Computed values

According to DFT (PBEsol), AuCu3-type YIn<sub>3</sub> (Pm-3m) has a lattice parameter along the a axis of 4.566 Å. When it is measured, a = 4.592 Å (experimental value quoted from Havinga et al. 1970). At the DFT (r2SCAN) level, KSn<sub>2</sub>Cl<sub>5</sub> (I4/mcm) shows a lattice parameter along the a axis of 8.030 Å, a lattice constant c of 14.05 Å, a density of 3.327 g/cm^3, an average nearest-neighbor distance of 2.727 Å and an average distance d<sub>avg</sub> from K to the 10 nearest atoms of 3.415 Å. According to DFT (r2SCAN), Hg substituting for Al in rock-salt AlAs (Fm-3m) (1 in 16) has a lattice parameter along the a axis of 5.289 Å, an average nearest-neighbor distance at the 6-coordinate dopant site of 2.758 Å and a lattice volume change on a per-atom basis of 1.732 %. At the DFT (r2SCAN) level, Hf substituting for Ta in TaSiAs (P4/nmm) (1 in 8) shows a lattice parameter along the a axis of 3.511 Å, a lattice constant c of 7.922 Å, an average nearest-neighbor distance at the 9-coordinate dopant site of 2.725 Å and a lattice volume change on a per-atom basis of 1.034 %. According to DFT (PBEsol), the P<sub>As</sub> defect in In<sub>3</sub>AsSb<sub>2</sub> (P-3m1) (1 out of 4) has a lattice parameter along the a axis of 4.077 Å, a lattice constant c of 10.68 Å, an average nearest-neighbor distance at the 6-coordinate dopant site of 2.766 Å and a lattice volume change on a per-atom basis of -0.786 %. At the rev-vdW-DF2 level, the Ta<sub>W</sub> defect in NbWSe<sub>2</sub>Te<sub>2</sub> (P-6m2) (1 out of 4) shows a lattice parameter along the a axis of 3.503 Å, a lattice constant c of 13.40 Å, an average nearest-neighbor distance at the 6-coordinate dopant site of 2.793 Å and a lattice volume change on a per-atom basis of 1.078 %. At the DFT (PBE) level, α′-Ag<sub>3</sub>In (Pm-3m) shows a lattice parameter along the a axis of 4.236 Å, a density of 9.576 g/cm^3, an average nearest-neighbor distance of 2.995 Å and a closest atom–atom distance of 2.995 Å. In the lab, Ag3In (Pm-3m) shows a = 4.144 Å (diffraction). At the PBE+D3(BJ) level, the I<sub>Se</sub> defect (site 1 of 2) in Al<sub>4</sub>TeSe<sub>2</sub>S (P3m1) (1 out of 8) shows a lattice parameter along the a axis of 3.792 Å, a lattice constant c of 16.35 Å, an average nearest-neighbor distance at the 3-coordinate dopant site of 2.856 Å and a lattice volume change on a per-atom basis of 1.388 %. At the DFT (PBE) level, the Ga<sub>Sn</sub> defect in nordenskiöldine (CaB<sub>2</sub>SnO<sub>6</sub>) (1 out of 4) shows a lattice parameter along the a axis of 4.894 Å, a lattice constant c of 16.33 Å, an average nearest-neighbor distance at the 6-coordinate dopant site of 2.031 Å and a lattice volume change on a per-atom basis of -1.113 %. At the DFT (r2SCAN) level, the Al<sub>Si</sub> defect (site 1 of 2) in TaSiC<sub>2</sub> (P3m1) (1 out of 8) shows a lattice parameter along the a axis of 3.249 Å, a lattice constant c of 10.83 Å, an average nearest-neighbor distance at the 4-coordinate dopant site of 2.026 Å and a lattice volume change on a per-atom basis of 0.949 %. According to rev-vdW-DF2, the Cr<sub>W</sub> defect in ordered Mo<sub>0.5</sub>W<sub>0.5</sub>S<sub>2</sub> (P-6m2) (doped at 1 in 4, biaxially strained by +1.6% in the (0001) plane) (remark: doubtful) has a lattice parameter along the a axis of 3.219 Å, a lattice constant c of 12.22 Å, an average nearest-neighbor distance at the 6-coordinate dopant site of 2.354 Å and a lattice volume change on a per-atom basis of -0.564 %. At the DFT (PBEsol) level, SnSi<sub>4</sub>C<sub>3</sub>Ge<sub>2</sub> (P3m1) shows a lattice parameter along the a axis of 3.468 Å, a lattice constant c of 14.71 Å, a density of 4.468 g/cm^3, an average nearest-neighbor distance of 2.013 Å and a closest atom–atom distance of 1.873 Å. At the DFT (PBEsol) level, PtInGa (F-43m) shows a lattice parameter along the a axis of 6.167 Å. At the DFT (PBE) level, the Au<sub>Pt</sub> defect in PtCu<sub>2</sub> (P-3m1) (1 out of 9) shows a lattice parameter along the a axis of 2.708 Å, a lattice constant c of 6.398 Å, an average nearest-neighbor distance at the 12-coordinate dopant site of 2.719 Å and a lattice volume change on a per-atom basis of 0.752 %. At the DFT (PBEsol) level, rhombohedral Bi (R-3m) shows a lattice parameter along the a axis of 4.524 Å, a lattice constant c of 11.63 Å, a density of 10.10 g/cm^3, an average nearest-neighbor distance of 3.077 Å and a closest atom–atom distance of 3.077 Å. Measurements on Bi (R-3m) find a = 4.546, c = 11.862 Å (hexagonal axes, 298 K, asymmetric X-ray film method) and a density of 9.8 g/cm³ (A7, 293 K). At the DFT (PBEsol) level, HfWO<sub>4</sub> (P4/mmm) shows a lattice parameter along the a axis of 3.538 Å, a lattice constant c of 4.865 Å, a density of 11.62 g/cm^3, an average nearest-neighbor distance of 2.130 Å and a closest atom–atom distance of 2.122 Å.